Simulation summary

Q: What does r2SCAN+D3(BJ) give for moschelite (mercurous iodide)?
A: The volume is 35.8 Å³/atom.
Experiment gives it a volume of 34.92 Å³/atom (150 K, diffraction).

Q: What does GFN1-xTB (tight binding) give for GeSi3 (space group P3m1) ((10-10)-plane biaxial strain: -1%)?
A: The volume is 22.3 Å³/atom.

Q: What does SevenNet-0 (machine-learned potential) give for Sc2Mo4Al3C3 (space group Cmcm) ((001)-plane biaxial strain: -0.8%)?
A: The volume is 14.3 Å³/atom.

Task: estimate the AM05 result for MoVN2 (space group P-6m2).
Answer: volume 9.2 Å³/atom

Task: estimate the PBE+U result for Mn2V4O13 (space group Fmmm).
Answer: volume 13.3 Å³/atom

Q: What does PBE give for Ba2BiNbO6 (space group P4/mmm)?
A: The volume is 16.3 Å³/atom.

Q: What does PBEsol give for Ca3In3CdPb (space group R-3m)?
A: The volume is 27.5 Å³/atom.

Task: estimate the PET-MAD-S 1.6 (machine-learned potential) result for GeSiCSn (space group Pmm2) (pressurized to 8 GPa).
Answer: volume 16.8 Å³/atom

Task: estimate the PET-MAD-S 1.6 (machine-learned potential) result for Ti4CN3 (space group C2/m) (+1.6% strain applied along the [100] axis).
Answer: volume 9.8 Å³/atom

Task: estimate the revPBE result for SnSi2O6 (space group C222).
Answer: volume 16.6 Å³/atom

Task: estimate the LDA result for SiO2 (space group I41/amd).
Answer: volume 8.4 Å³/atom
Experiment gives SiO2 (P3121) a volume of 12.62 Å³/atom (diffraction).

Q: What does GFN1-xTB (tight binding) give for SnZrNb2S8 (space group P3m1) ((0001)-plane biaxial strain: -1.6%) (remark: doubtful: it relaxed to a cell whose proportions differ from the given one's by over 8%)?
A: The volume is 17.3 Å³/atom.

Q: What does PET-OMat-S+D3(BJ) (machine-learned potential) give for MnBi2Te4 (space group R-3m)?
A: The volume is 30.6 Å³/atom.
In experiments on it, the volume is 31.69 Å³/atom (diffraction).

Task: estimate the r2SCAN result for HfTi2TaSi4 (space group Pmmm).
Answer: volume 15.5 Å³/atom

Task: estimate the PBE result for YZn4Al8 (space group I4/mmm).
Answer: volume 17.1 Å³/atom

Q: What does optB88-vdW give for Ag3Cu2NiSn2 (space group Amm2) (-1.5% biaxial strain in the (010) plane)?
A: The volume is 17.0 Å³/atom.